Computed values

compound & space group & system & functional & remark & result & expt. \\
\hline
Nb$_{3}$Mo$_{2}$Cu & Cmmm, orthorhombic & - & r²SCAN & - & electronic density of states near the Fermi level (within about 0.4 eV) 0.750 states/eV per atom & - \\
Ga$_{7}$P$_{2}$Bi$_{4}$Sb & R3m, rhombohedral & - & MS0 & - & computed electronic band gap 0.00 eV & - \\
Ba2TlNbO6 & I4/m & - & HSE & - & computed electronic band gap 3.64 eV & - \\
In$_{5}$GaAlN$_{7}$ & R3m, rhombohedral & -1.5% uniaxial strain parallel to [0001] & HSE03 & - & computed electronic band gap 1.52 eV & - \\
B2 TiRu & Pm$\bar{3}$m, cubic & - & DFT-LDA & - & electronic density of states near the Fermi level (within about 0.2 eV) 0.262 states/eV per atom; Fermi velocity averaged over the Fermi surface 7.142 10⁵ m/s & - \\
Sc2AlSi2 & Immm & - & GGA-PBEsol & - & lowest zone-center optical phonon frequency (negative if imaginary) 157.3 cm⁻¹ & - \\
V$_{2}$Mo$_{5}$ & C2/m, monoclinic & - & PBEsol+DMFT & - & largest screened d-shell local moment in the paramagnetic phase 0.103 μB; maximum equal-time d-shell moment 1.819 μB; quasiparticle mass enhancement 1.144 & - \\
Ag$_{2}$AlBiO$_{4}$ & P2/m, monoclinic & - & r²SCAN & - & average volume per atom 14.2 Å³/atom & - \\
PbMgSSe & R$\bar{3}$m, rhombohedral & - & GGA-PBEsol & - & average volume per atom 22.9 Å³/atom & - \\
Cr2MoNb2N5 & P1 & - & PET-OMat-S (machine-learned potential) & - & E$_{form}$ -0.61 eV atom⁻¹ & - \\
B33 CuZr & - & - & r²SCAN & - & computed electronic band gap 0.00 eV & - \\
MoNi3Ge2Si2 & Amm2 & - & GGA-PBEsol & - & E$_{form}$ -0.26 eV atom⁻¹ & - \\
Ti$_{2}$MnPt$_{2}$CuMg$_{2}$ & P$\bar{4}$m2, tetragonal & - & HSE & - & computed electronic band gap 0.00 eV & - \\
Ta$_{3}$Cd$_{2}$ & I4/mmm, tetragonal & - & TM & - & E$_{form}$ 0.17 eV atom⁻¹ & - \\
FePt$_{2}$Mn$_{6}$ & C2/m, monoclinic & - & MACE-MPA-0 (machine-learned potential) & not the ground state & lowest zone-center optical phonon frequency (negative if imaginary) 83.26 cm⁻¹ & - \\
NaTaO$_{2}$ & P6$_{3}$/mmc, hexagonal & - & GGA-PBEsol & - & compression modulus 167 GPa & - \\
Li$_{3}$Y$_{3}$AgCuZn & P$\bar{6}$, hexagonal & - & GGA-PBEsol & - & average volume per atom 20.7 Å³/atom & - \\
MoReSe4 & - & sheet, +0.5% uniaxial strain along a shortest lattice vector & WC & - & workfunction 4.54 eV & - \\
Sc$_{2}$MnGeO$_{6}$ & R3, rhombohedral & - & r²SCAN & doubtful & reciprocal of the direction-averaged inverse hole effective mass 3.437 m₀ & - \\
Ba$_{3}$LaAu$_{4}$ & P4/mmm, tetragonal & - & HSE12s & - & computed electronic band gap 0.00 eV & - \\
monoclinic SrAl$_{2}$O$_{4}$ & - & (010) plane strained biaxially by -0.5% & PET-OMat-S (machine-learned potential) & - & average volume per atom 14.1 Å³/atom & unstrained SrAl2O4 (P21): volume 13.71 Å³/atom (diffraction) \\
Na$_{2}$FeC$_{5}$N$_{6}$H$_{4}$O$_{3}$ & Pnnm, orthorhombic & (001) plane strained biaxially by -2% & MS1 & - & computed minimum vertical band gap 2.536 eV & unstrained Na2FeC5N6H4O3 (Pnnm): optical gap 2.5 eV (single crystal, along c, 100 K, polarized absorption) \\
Ni$_{2}$AgCuIn$_{2}$ & P3m1, trigonal & - & vdW-DF2 & doubtful: it includes the strain energy of another functional's geometry & E$_{form}$ 0.25 eV atom⁻¹ & - \\
Ti$_{3}$HfCN$_{3}$ & P4/mmm, tetragonal & - & HSE & without LO-TO splitting & top zone-centre optical mode 737 cm⁻¹ & - \\